NaICl2 (R-3m), Te substituting for I, 1 in 7 by PBEsol+D3(BJ) => substitutional energy 1.50 eV
cubic Li₂O(110) surface (Fm3̄m, cubic), t_film = 14.6 Å by SCAN => theoretical bandgap energy 4.03 eV; vs experiment: bulk Li2O (Fm-3m): band gap 8.0 eV
tetragonal Al₆Cu₂IrRu₃ (P4mm, tetragonal), neutral Ru vacancy (site 3 of 3), 48 atoms per supercell, pure elements as reference by PET-MAD-S 1.6 (machine-learned potential) => formation enthalpy 1.51 eV
RuPt4Cu2Al (P4/mmm), neutral Al-on-Cu antisite (next to 4 Al and 8 Pt), 32-atom cell, from the pure elements by HSE06 (remark: doubtful: it includes the strain energy of another functional's geometry) => formation enthalpy -1.98 eV
orthorhombic PdPtSi (Pnma, orthorhombic), neutral Pd vacancy, 24 atoms per supercell, pure elements as reference by PET-OMAD-S (machine-learned potential) => formation enthalpy 1.38 eV
monoclinic Nb₂PdSe₆ (C2/m, monoclinic) by r2SCAN+rVV10 => lattice parameter a 12.60 Å, b-axis lattice constant 3.386 Å, lattice constant c 10.47 Å, theoretical density 6.365 g/cm³, mean distance to the closest neighbouring atom 2.528 Å, angle β between the conventional lattice vectors a and c 116.5 deg
tetragonal ZnFeLa₂C (P4/mmm, tetragonal), substitutional Ga impurity at the Zn site, 1 out of 6 by HSE06 (remark: doubtful: it includes the strain energy of another functional's geometry) => substitutional energy -5.98 eV
cubic ZnAuPdMg(110) surface (F4̄3m, cubic), t_film = 13.3 Å by HSE06 (remark: doubtful: it includes the strain energy of another functional's geometry) => surface energy σ 1.02 J/m^2
orthorhombic NiRu₆Ta₅ (Immm, orthorhombic), neutral Ru vacancy (next to 1 Ni, 5 Ru and 7 Ta), supercell of 24 atoms by PBEsol => density of states within about 0.4 eV of the Fermi energy 0.639 states/eV per atom
tetragonal Al₄Co₂Ru₃Nb (P4mm, tetragonal), neutral Ru vacancy (next to 8 Al, 1 Co and 5 Ru), 40 atoms per supercell, pure elements as reference by r2SCAN (remark: doubtful) => formation enthalpy 1.69 eV
tetragonal ZrHf₃O₈ (I4̄2m, tetragonal) by SevenNet-l3i5 (machine-learned potential) => excess enthalpy over a mechanical mixture of P42/nmc HfO₂ and P42/nmc ZrO₂ 1.193 meV per atom
tetragonal CoCu₂Br₄(101) surface (I4̄2m, tetragonal), t_film = 9.9 Å by PBEsol => surface energy σ 0.12 J/m^2
cubic Co (Fm3̄m, cubic), Si at a substitutional site, 1 out of 27 by PBEsol+DMFT => largest paramagnetic-state d-shell local moment at long times 0.625 Bohr magnetons, largest instantaneous d-shell magnetic moment 1.586 Bohr magnetons
TaIr5Al4 (P4/mmm), Nb substituting for Ta, 1 in 4 by MS-B86bl => density of states within about 0.4 eV of the Fermi energy 0.203 states/eV per atom
tetragonal RhW(110) surface (P4/mmm, tetragonal), t_film = 11.6 Å by MS-PBEl => electron work function 4.47 eV
pyrite-type RuO₂, substitutional N impurity at the O site, 1 out of 32 by TM (remark: doubtful: it includes the strain energy of another functional's geometry) => substitutional energy 2.67 eV